Calculated properties

1. tetragonal C2 Nb1 Ti1 (P4/mmm, #123): PET-OMAD-S (machine-learned potential) mean atomic volume 10.5 A^3/atom
2. MgZn2O3 (I4/mmm), -2.25% uniaxial strain along [001], other dimensions held: LDA theoretical VBM–CBM gap 1.92 eV [experiment: MgZn2O3 (alloy, P63mc): band gap = 3.99 eV (film, optical transmission)]
3. tetragonal P1 S4 Y1 (I4̄, #82): PET-OMat-S+D3(BJ) (machine-learned potential) formation energy -1.03 eV per atom
4. C15 HfNi2 (Fd-3m): PET-OMAD-S (machine-learned potential) longitudinal sound velocity v_l (polycrystalline) 4.779 km s⁻¹, transverse acoustic velocity v_T in polycrystalline form 2.559 km s⁻¹, θ_D from elastic constants 358.8 K
5. A15 V₃Co: PBEsol D_calc 7.269 g/cm³, average nearest-neighbour interatomic distance 2.363 Å, unit-cell edge length a 4.591 Å, mean distance between the cobalt site and the 12 closest atoms 2.566 Å [experiment: a = 4.68 Å (A15)]
6. SnPbTe2 (P4/mmm): PET-OMAD-S (machine-learned potential) mean atomic volume 32.3 A^3/atom
7. rhombohedral S2 Tl1 Y1 (R3̄m, #166): HSE06@PBE theoretical minimum direct band gap 3.307 eV
8. wurtzite InN: PBEsol unit-cell edge length a 3.531 Å, unit-cell edge length c 5.703 Å, D_calc 6.947 g/cm³, average nearest-neighbour interatomic distance 2.152 Å [experiment: a = 3.545, c = 5.703 Å (wurtzite), density = 6810 kg/m³ (wurtzite, 300 K)]